{"compound": "trigonal In3GaP2As2", "space_group": "P3m1", "method": "MACE-MPA-0 (machine-learned potential)", "volume per atom [Å^3/atom]": 26.7}
{"compound": "delta2-MoN", "system": "shear strain of +6.75% between the [1-100] and [11-20] directions", "method": "PBEsol", "density of states within about 0.2 eV of the Fermi energy [states/eV per atom]": 0.492, "Fermi-surface average of vF [10⁵ m/s]": 6.737, "elastic strain energy [meV per atom]": 29.17, "shearing stress [GPa]": 13.76}
{"compound": "rhombohedral Cs6OBr4", "space_group": "R-3c", "system": "biaxially strained by +1.6% in the (0001) plane, cell otherwise fixed", "method": "PBE", "elastic strain energy [meV per atom]": 1.342, "avg. in-plane stress (+ = tension) [GPa]": 0.303}
{"compound": "zincblende CdS", "space_group": "F-43m", "method": "PBEsol", "Poisson's ratio (Voigt–Reuss–Hill average)": 0.370, "vL (polycrystal) [km/s]": 4.185, "transverse elastic wave velocity in the polycrystal [km/s]": 1.903, "Debye temperature (elastic) [K]": 219.0, "experimental value": "CdS (P63mc): Poisson's ratio 0.38, longitudinal speed of sound 4.5 km/s (single crystal, 300 K, piezoelectrically active mode), transverse speed of sound 1.76 km/s; CdS (wurtzite, P63mc): Debye temperature 219 K (0 K)"}
{"compound": "BaCaZr2O6", "space_group": "P4/mmm", "method": "PBEsol", "isotropic shear modulus μ (Hill approximation) [GPa]": 76.22, "Hill-averaged Young's modulus [GPa]": 198.0, "single-crystal elastic constant C11 [GPa]": 334.0, "single-crystal elastic constant C12 [GPa]": 82.87, "single-crystal elastic constant C13 [GPa]": 76.15}
{"compound": "hexagonal TiMo2ReTe8", "space_group": "P-6m2", "system": "at a pressure of 1 GPa", "method": "rev-vdW-DF2", "volume per atom [Å^3/atom]": 25.4}
{"compound": "NiTe2", "space_group": "P63/mmc", "method": "revTPSS", "remark": "doubtful: it includes the strain energy of another functional's geometry", "E_form [eV per atom]": -0.12, "experimental value": "NiTe2 (P-3m1): formation enthalpy -21 kcal/mol, or -0.304 eV/atom (298 K)"}
{"compound": "wurtzite InP", "space_group": "P63mc", "method": "r2SCAN", "isotropic shear modulus μ (Hill approximation) [GPa]": 34.19, "Hill-averaged Young's modulus [GPa]": 87.94, "single-crystal elastic constant C11 [GPa]": 117.9, "single-crystal elastic constant C12 [GPa]": 49.60, "single-crystal elastic constant C13 [GPa]": 36.36, "experimental value": "InP (F-43m): shear modulus 33 GPa, Young's modulus 89 GPa"}
{"compound": "monoclinic NbWSi4", "space_group": "P2_1/m", "system": "biaxial ε∥ = +1.2%, (001) plane", "method": "PBEsol", "density of states within about 0.4 eV of the Fermi energy [states/eV per atom]": 0.263, "elastic strain energy [meV per atom]": 6.252, "avg. in-plane stress (+ = tension) [GPa]": 6.049}
{"compound": "monoclinic CaMnTe2", "space_group": "C2/m", "system": "ε_[010] = -2.25%, uniaxial", "method": "PBE", "volume per atom [Å^3/atom]": 28.2}
{"compound": "orthorhombic WNbCN", "space_group": "Pmm2", "method": "PBE", "density of states within about 0.2 eV of the Fermi energy [states/eV per atom]": 0.118}
{"compound": "rhombohedral CsLuF4", "space_group": "R-3m", "method": "PBEsol", "remark": "doubtful", "reciprocal of the direction-averaged inverse hole effective mass [mₑ]": 4.325}
{"compound": "orthorhombic Ca3ZrSn2O9", "space_group": "Cmmm", "method": "r2SCAN+rVV10", "remark": "doubtful: it includes the strain energy of another functional's geometry", "E_form [eV per atom]": -2.80}
{"compound": "rhombohedral In4TeSe2S", "space_group": "R3m", "system": "biaxial ε∥ = -2.25%, (0001) plane", "method": "PBE+D3(BJ)", "reciprocal of the direction-averaged inverse hole effective mass [mₑ]": 0.283, "elastic strain energy [meV per atom]": 7.272, "avg. in-plane stress (+ = tension) [GPa]": -1.780}
{"compound": "rhombohedral La2PbSnO6", "space_group": "R-3", "method": "MACE-MPA-0 (machine-learned potential)", "incompressibility [GPa]": 84}
{"compound": "monoclinic ordered LiCl0.75Br0.25", "space_group": "C2/m", "method": "PBEsol", "a [Å]": 12.07, "unit-cell parameter b [Å]": 3.644, "c [Å]": 6.319, "mass density [g/cm^3]": 2.597, "mean distance to the closest neighbouring atom [Å]": 2.526, "conventional unit cell angle β [degrees]": 100.0}
{"compound": "MgO", "system": "biaxial ε∥ = +2.4%, (111) plane", "method": "PBE", "static relative permittivity": 12.3, "experimental value": "unstrained MgO (Fm-3m): static permittivity 9.8 (bulk)"}
{"compound": "CrVO4-type PVO4", "system": "biaxial ε∥ = -2.25%, (001) plane", "method": "r2SCAN", "net spin moment [μ_B/atom]": 0.33}
{"compound": "Pd3As", "space_group": "I-4", "method": "LDA", "volume per atom [Å^3/atom]": 14.6}
{"compound": "HgTe", "space_group": "P3221", "method": "HSE06", "calculated VBM–CBM gap [eV]": 0.89, "experimental value": "HgTe (F-43m): band gap 0.0 eV (300 K)"}
{"compound": "rhombohedral K2TaNbO6", "space_group": "R3m", "system": "biaxial ε∥ = -2.25%, (0001) plane", "method": "HSE06", "calculated VBM–CBM gap [eV]": 3.50, "experimental value": "unstrained KTa0.5Nb0.5O3 (alloy): band gap 3.6 eV"}
{"compound": "orthorhombic Sr2HfTiO6", "space_group": "Pmm2", "method": "r2SCAN", "volume per atom [Å^3/atom]": 13.1}
{"compound": "AlTaO4", "space_group": "P-6m2", "method": "PBE+rVV10L", "remark": "doubtful", "density of states within about 0.4 eV of the Fermi energy [states/eV per atom]": 0.679}
{"compound": "tetragonal FeCo3Ni3Ge", "space_group": "P4mm", "system": "ε_[100] = -2.4%, uniaxial", "method": "PET-OMat-S (machine-learned potential)", "elastic strain energy [meV per atom]": 2.445, "uniaxial stress σ (positive in tension) [GPa]": -2.816}
{"compound": "B2NSb", "space_group": "P-6m2", "method": "rev-vdW-DF2", "remark": "without LO-TO splitting", "highest-frequency Γ mode without LO–TO splitting [cm-1]": 1039}
{"compound": "orthorhombic Ca6SiGeO2", "space_group": "Imm2", "method": "PBE", "volume per atom [Å^3/atom]": 21.2}
{"compound": "trigonal Se", "space_group": "P3_121", "method": "PBEsol+D3(BJ)", "volume per atom [Å^3/atom]": 22.2, "experimental value": "volume 26.10 Å³/atom (diffraction)"}
{"compound": "rhombohedral Pb4Sn3Se7", "space_group": "R-3m", "system": "R-3m-type order, 14% pairs of dissimilar atoms", "method": "r2SCAN", "remark": "doubtful: it includes the strain energy of another functional's geometry", "E_form [eV per atom]": -0.56}
{"compound": "hcp Ni", "system": "biaxial ε∥ = -1.6%, (11-20) plane", "method": "CHGNet 0.3.0 (machine-learned potential)", "elastic strain energy [meV per atom]": 5.505, "avg. in-plane stress (+ = tension) [GPa]": -4.585}
{"compound": "MgMnSSe", "space_group": "R3m", "method": "MACE-MPA-0 (machine-learned potential)", "remark": "not the ground state", "isotropic shear modulus μ (Hill approximation) [GPa]": 34.16, "Hill-averaged Young's modulus [GPa]": 88.43, "single-crystal elastic constant C11 [GPa]": 117.4, "single-crystal elastic constant C12 [GPa]": 49.66, "single-crystal elastic constant C13 [GPa]": 47.80, "single-crystal elastic constant C33 [GPa]": 119.5}
{"compound": "MoGeSi", "space_group": "I4mm", "system": "-2% biaxial strain in the (001) plane", "method": "PBE", "density of states within about 0.2 eV of the Fermi energy [states/eV per atom]": 0.165, "Fermi-surface average of vF [10⁵ m/s]": 4.373, "elastic strain energy [meV per atom]": 15.80, "avg. in-plane stress (+ = tension) [GPa]": -8.969}
{"compound": "ZrMo3C2N2", "space_group": "P-3m1", "system": "+3% biaxial strain in the (11-20) plane", "method": "r2SCAN", "a [Å]": 3.010, "c [Å]": 11.92, "mass density [g/cm^3]": 7.859, "mean distance to the closest neighbouring atom [Å]": 2.204, "shortest C–neighbor distance in the first coordination shell [Å]": 2.156, "maximum first-shell bond length around carbon [Å]": 2.443}